First-principles data

Ti4MoWAl6 (C2/m), -0.8% uniaxial strain along [010] by PET-OMat-S (machine-learned potential) (remark: without LO-TO splitting) → ω_max(Γ) 347 1/cm
wolframite-type MgWO4 (P2/c) by PET-OMAD-S (machine-learned potential) (remark: without LO-TO splitting) → ω_max(Γ) 896 1/cm; vs measured: highest zone-centre phonon 917 cm⁻¹ (Raman spectroscopy)
monoclinic BaBiO₃ (No. 12), +2% equibiaxial strain in (001), other strain components zero by r²SCAN (remark: without LO-TO splitting) → ω_max(Γ) 485 1/cm; vs measured: unstrained BaBiO3 (monoclinic distorted perovskite, C2/m): highest zone-centre phonon 570 cm⁻¹ (Raman scattering)
ordered Hg₀.₇₅Zn₀.₂₅Te (No. 38) by HSE06 → atomic volume 33.6 A^3/atom
ordered GeSe₀.₈Te₀.₂ (No. 139) by LDA → atomic volume 22.0 A^3/atom
LaYNi₈Ge₂ (No. 71) by MACE-MPA-0 (machine-learned potential) → atomic volume 14.5 A^3/atom
AgNi₇ (No. 123), using the AgCu₇ cell parameters by r²SCAN → magnetization M 0.64 μ_B/atom
CaIrP (No. 187) by PET-OMat-S (machine-learned potential) → bulk modulus B_0 103 GPa
Ti3Ru2Ga (P4/mmm), on the lattice of Ti3Fe2Ga by LDA → mean density of states in a window of roughly ±0.2 eV centred on E_F 0.406 states/eV per atom
Sn₁₃C (No. 119) by PBEsol → bulk modulus B_0 47 GPa
Ti₃Si (No. 63) by PET-OMat-S (machine-learned potential) → ΔH_f -0.48 eV per atom
L21 TaCo₂Al, -0.75% (001) biaxial strain by EAM (force field) (remark: without LO-TO splitting) → ω_max(Γ) 279 1/cm
ZnMoO₄ (No. 14), -1.5% equibiaxial strain in (001), other strain components zero by r2SCAN+D3(BJ) → direction-averaged optical dielectric constant 2.349, directionally averaged long-wavelength refractive index 1.533
MgRhPdZn (No. 216) by PBEsol → ΔH_f -0.55 eV per atom
CsBiS₂ (No. 160) by PET-OMat-S+D3(BJ) (machine-learned potential) (remark: without LO-TO splitting) → ω_max(Γ) 254 1/cm
PbMg2ZnSe4 (Pm), on the lattice of PbCd2ZnSe4 by HSE06 (remark: without LO-TO splitting) → ω_max(Γ) 271 1/cm